Simulation summary

## MgBiSb₂ [R3̄m]
r2SCAN+rVV10 results
volume: 28.5 Å³ per atom

## Tb₃O₄F [R3̄m]
r2SCAN results
volume: 13.5 Å³ per atom

## Sr₈Ni₇H₂₄ [P3̄m1]
r2SCAN results
volume: 10.1 Å³ per atom

## NaBi₃S₅ [C2/m]
r2SCAN+rVV10 results
volume: 25.0 Å³ per atom

## Y₃N₂F₂ [Cmcm]
r2SCAN+D4 results
volume: 15.1 Å³ per atom

## CoGe [P6/mmm]
r2SCAN results
volume: 13.5 Å³ per atom

## K₂Cd₂(SO₄)₃ [P2₁3]
HSE06 results
volume: 14.8 Å³ per atom
lab value: K2Cd2(SO4)3 (P212121): volume 14.04 Å³/atom (diffraction)

## Ti6CrFe14AlSi6 [R-3]
r2SCAN results
volume: 11.2 Å³ per atom

## AgGeTe₃ [R3m]
r2SCAN+D4 results
volume: 26.0 Å³ per atom

## Ca₉Pd [R3̄]
r2SCAN results
volume: 39.9 Å³ per atom

## KNbSe2 [P-6m2]
r2SCAN+rVV10 results
volume: 22.5 Å³ per atom
lab value: KNbSe2 (P63/mmc): volume 22.34 Å³/atom (diffraction)

## CuScSe₂ [P3m1]
HSE06 results
volume: 21.2 Å³ per atom

## Zn4Ga5Al3O16 [Pmma]
r2SCAN results
volume: 10.0 Å³ per atom

## Na₃Ge [P4₂/mnm]
r2SCAN results
volume: 30.3 Å³ per atom

## C₁₀H₁₇ [P1̄]
r2SCAN+rVV10 results
volume: 7.5 Å³ per atom

## SrCa₂PbSe₄ [P4/mmm]
r2SCAN results
volume: 28.3 Å³ per atom

## ScHfTiN₃ [Imm2]
r2SCAN results
volume: 10.8 Å³ per atom

## CdGa₆As₄Se₄ [F4̄3m]
r2SCAN+rVV10 results
volume: 24.3 Å³ per atom

## CaPt₃O₆ [Immm]
r2SCAN results
volume: 11.3 Å³ per atom

## Ra2U3O11 [Cm]
r2SCAN+U results
volume: 17.6 Å³ per atom

## K₃InSb₂ [Ibam]
r2SCAN+rVV10 results
volume: 38.7 Å³ per atom

## La2O2(O2) [C2/m]
r2SCAN results
volume: 15.5 Å³ per atom

## CsCu₂AsO₄ [I4̄2d]
r2SCAN+U results
volume: 19.5 Å³ per atom

## TlTaSe₃ [Pnma]
r2SCAN+rVV10 results
volume: 25.7 Å³ per atom